{"formula": "RbCN", "sg": "Pmmn, orthorhombic", "case": "on the lattice of KCN", "xc": "DD-PBE0", "computed band gap [eV]": 9.32}
{"formula": "ordered Ga₀.₂Al₀.₈N", "sg": "R3m, rhombohedral", "xc": "PET-OMAD-S+D3(BJ) (machine-learned potential)", "remark": "without LO-TO splitting", "highest zone-center phonon [cm-1]": 838}
{"formula": "Ca₄MgTe₅", "sg": "Immm, orthorhombic", "xc": "DFT-PBEsol", "volume [Å³/atom]": 30.1}
{"formula": "ScInAlN₃", "sg": "P3m1, trigonal", "case": "+1% biaxial strain in the (0001) plane", "xc": "r2SCAN+rVV10", "volume [Å³/atom]": 10.9}
{"formula": "SrInAlTe4", "sg": "P4/nbm", "xc": "DFT-PBEsol", "elastic constant C13 [GPa]": 13.40, "elastic constant C33 [GPa]": 61.96, "elastic constant C44 [GPa]": 13.69, "Poisson's ratio (Hill average)": 0.254, "longitudinal speed of sound in a polycrystal [km/s]": 2.938, "transverse speed of sound in a polycrystal [km/s]": 1.687}
{"formula": "AgBS2", "sg": "I-42d", "case": "-2% biaxial strain in the (001) plane", "xc": "DFT-r2SCAN", "energy relative to the unstrained cell [meV/atom]": 4.682, "mean in-plane stress, positive in tension [GPa]": -2.326}
{"formula": "TiAuIn", "sg": "P6₃/mmc, hexagonal", "xc": "DFT-r2SCAN", "remark": "doubtful: a missing or small moment may come from starting with too little spin, or none", "resistivity from phonons at 300 K (in the basal plane) [μΩ cm]": 96.76, "resistivity from phonons at 300 K (along c) [μΩ cm]": 25.23}
{"formula": "K2HgSnSe4", "sg": "I-42m", "case": "at 2 GPa", "xc": "WC", "volume [Å³/atom]": 25.9, "lab value": "K2HgSnSe4 (I-42m) at ambient pressure: volume 28.27 Å³/atom (diffraction)"}
{"formula": "PbPo (lead polonide)", "sg": "F4̄3m, cubic", "xc": "DFT-r2SCAN", "electron effective mass [m_e]": 0.49}
{"formula": "Sr₂CdO₃", "sg": "P3̄m1, trigonal", "case": "on the lattice of Ca2CdO3", "xc": "DFT-r2SCAN", "computed smallest direct gap [eV]": 3.799}
{"formula": "SiC₂N₄", "sg": "Pn3̄m, cubic", "case": "at 3 GPa", "xc": "DFT-r2SCAN", "lattice constant a [Å]": 6.585, "density [g/cm³]": 1.258, "mean distance to the nearest neighbour [Å]": 1.260, "shortest distance from N to its first shell of neighbours [Å]": 1.194, "longest distance from N to its first shell of neighbours [Å]": 1.194, "change in volume [%]": -2.532}
{"formula": "In₂Ti₂O₇", "sg": "C2/m, monoclinic", "case": "-3% biaxial strain in the (001) plane", "xc": "HSE06+BSE", "binding energy of the lowest direct exciton [eV]": 0.684, "energy of the lowest bright exciton [eV]": 4.226, "refractive index at 589 nm with excitons": 2.155}
{"formula": "VSTe", "sg": "P3m1, trigonal", "xc": "HSE06+D3(BJ)", "remark": "doubtful", "formation energy [eV/atom]": -0.86}
{"formula": "Ti₃Cu₂", "sg": "I4/mmm, tetragonal", "case": "at 2 GPa", "xc": "DFT (LDA)", "density of states within about 0.2 eV of the Fermi level [states/eV per atom]": 0.978}
{"formula": "Ir₂PtNiAl₂", "sg": "P4mm, tetragonal", "case": "on the lattice of Co2PtNiAl2", "xc": "DFT-HSE06", "remark": "without LO-TO splitting", "highest zone-center phonon [cm-1]": 449}
{"formula": "Al₆P₃AsSb₂", "sg": "P3m1, trigonal", "case": "+1% uniaxial strain along [0001]", "xc": "mBEEF", "volume [Å³/atom]": 23.7}
{"formula": "BaRuCuGe₂", "sg": "I4̄m2, tetragonal", "xc": "DFT-PBEsol", "resistivity times mean free path, ρλ (in the basal plane) [10⁻¹⁶ Ω m²]": 14.10, "resistivity times mean free path, ρλ (along c) [10⁻¹⁶ Ω m²]": 39.91, "Poisson's ratio (Hill average)": 0.296, "longitudinal speed of sound in a polycrystal [km/s]": 3.852, "transverse speed of sound in a polycrystal [km/s]": 2.074, "elastic Debye temperature [K]": 251.9}
{"formula": "ordered BeS₀.₅Se₀.₅", "sg": "P4̄m2, tetragonal", "case": "+2% biaxial strain in the (100) plane, other dimensions held", "xc": "DFT-HSE06", "computed band gap [eV]": 3.41}
{"formula": "NaSnI₃", "sg": "Cmc2₁, orthorhombic", "xc": "rVV10", "volume [Å³/atom]": 39.2}
{"formula": "TiPtHg", "sg": "P4/nmm", "xc": "DFT (LDA)", "density of states within about 0.2 eV of the Fermi level [states/eV per atom]": 0.907}
{"formula": "Sc₂FeRu", "sg": "P4/mmm, tetragonal", "xc": "MS0", "remark": "doubtful: the cell and its end members may not have kept one structure", "energy of mixing from ScFe and ScRu in the Pm-3m structure [meV/atom]": -65.85}
{"formula": "Ti₃Mo₃Sb₂", "sg": "R32, rhombohedral", "xc": "DFT-PBEsol", "lowest optical phonon at the zone centre (negative if imaginary) [cm⁻¹]": 106.4}
{"formula": "ordered Mg₀.₇₅Zn₀.₂₅Se", "sg": "P4̄3m, cubic", "xc": "HSE06+BSE", "refractive index at 589 nm with excitons": 2.519}
{"formula": "TaVIr2O8", "sg": "Immm", "case": "-1% biaxial strain in the (001) plane", "xc": "AM05", "density of states within about 0.4 eV of the Fermi level [states/eV per atom]": 0.408, "spin polarisation near the Fermi level [%]": 28.22, "largest spin moment on one atom [μB]": 0.989}
{"formula": "BeCdO₂", "sg": "I4̄2d, tetragonal", "case": "at 12 GPa", "xc": "r2SCAN+D3(BJ)-ATM", "static dielectric constant": 10.9}
{"formula": "Ti₃Mo₃SnGe", "sg": "R3, rhombohedral", "xc": "DFT-PBEsol", "formation energy [eV/atom]": -0.34}
{"formula": "Y2CS", "sg": "R3m", "xc": "DFT-HSE06", "computed band gap [eV]": 1.07}
{"formula": "NaLiSeO₄", "sg": "I4̄, tetragonal", "xc": "MACE-MPA-0 (machine-learned potential)", "elastic constant C44 [GPa]": 11.15, "Poisson's ratio (Hill average)": 0.356, "longitudinal speed of sound in a polycrystal [km/s]": 4.184, "transverse speed of sound in a polycrystal [km/s]": 1.978, "elastic Debye temperature [K]": 265.8}
{"formula": "ordered CaCd₀.₅Zn₀.₅SeS", "sg": "C2, monoclinic", "xc": "DFT-HSE06", "transverse speed of sound in a polycrystal [km/s]": 1.663, "elastic Debye temperature [K]": 183.7}
{"formula": "TiAuZnSn", "sg": "Pmmm, orthorhombic", "xc": "PET-OMAD-S (machine-learned potential)", "remark": "without LO-TO splitting", "highest zone-center phonon [cm-1]": 252}
{"formula": "ZnGeO₃ (zinc metagermanate)", "sg": "R3̄, rhombohedral", "case": "on the lattice of ZnHfO3", "xc": "DFT-r2SCAN", "static dielectric constant": 54.0}
{"formula": "NbAgCo₃Ni", "sg": "R3m, rhombohedral", "xc": "MS0", "magnetic moment [μB/atom]": 0.54}